| compound | space group | theory | non-SOC r2SCAN band gap [eV] | expt. |
|---|---|---|---|---|
| La6US12 | R-3 | DFT-r2SCAN | 0.93 | - |
| C22H20Br2N4O6S2 | P-1 | DFT-r2SCAN | 2.57 | - |
| Ba2Ca2Sb2O | I4/mmm | DFT-r2SCAN | 0.72 | - |
| Rb3ScSb2Te6 | C2/m | DFT-r2SCAN | 1.50 | - |
| RbPbSbBr6 | P312 | DFT-r2SCAN | 2.98 | - |
| C10H16AgF6N4P | C2/c | DFT-r2SCAN | 2.69 | - |
| RbCaIBr2 | P4mm | DFT-r2SCAN | 4.71 | - |
| Lu6Ge4O17 | P2/c | DFT-r2SCAN | 4.14 | - |
| ZnV2O6 | P-1 | DFT-r2SCAN | 2.46 | ZnV2O6 (C2/m): band gap = 2.09 eV (powder, diffuse reflectance) |
| GeSbSe | C2/m | DFT-r2SCAN | 0.23 | - |
| HfP2O7 | P2_1/c | DFT-r2SCAN | 5.88 | - |
| Na3CuTi2S6 | C2/m | DFT-r2SCAN | 0.49 | - |
| MgGa2S4 | I-42m | DFT-r2SCAN | 2.58 | - |
| La2ONBr | C2/m | DFT-r2SCAN | 2.51 | - |
| Cs2KNaTe2 | Ibam | DFT-r2SCAN | 2.65 | - |
| LaBi2IO8 | Cmmm | DFT-r2SCAN | 1.44 | - |
| Rb2UAs2S6 | C2/m | DFT-r2SCAN | 0.93 | - |
| C12H14Cl4N4O2Pt | P-1 | DFT-r2SCAN | 1.75 | - |
| Sr2GaSbS5 | Cmc2_1 | DFT-r2SCAN | 1.59 | - |
| Rb2GeSe3 | C2/m | DFT-r2SCAN | 1.84 | - |
| C6H24F2N12O10P2 | P1 | DFT-r2SCAN | 5.24 | - |
| Ag2AlF5 | Cmcm | DFT-r2SCAN | 1.95 | - |
| YAgTeS | R-3m | DFT-r2SCAN | 1.77 | - |
| PbCdS2 | R-3m | DFT-r2SCAN | 1.20 | - |
| 18H-SiC | P3m1 | DFT-r2SCAN | 2.36 | SiC (hexagonal, P63mc): band gap = 3.26 eV |
| La3Mg2TaO9 | P2_1/c | DFT-r2SCAN | 4.19 | LaMg0.6667Ta0.3333O3 (alloy, perovskite): optical gap = 4.6 eV (powder, diffuse reflectance) |
| Tl2Y2ZrSe6 | C2/m | DFT-r2SCAN | 1.20 | - |
| SbF5 | C2/c | DFT-r2SCAN | 4.81 | - |
| RbIn3Cr2O8(OH)6 | R-3m | DFT-r2SCAN | 2.97 | - |
| Sr(BH4)2 | Pbcn | DFT-r2SCAN | 6.31 | - |
| LiHgPaCl6 | P-31c | DFT-r2SCAN | 1.14 | - |
| C16H16N2O3S | P-1 | DFT-r2SCAN | 2.60 | - |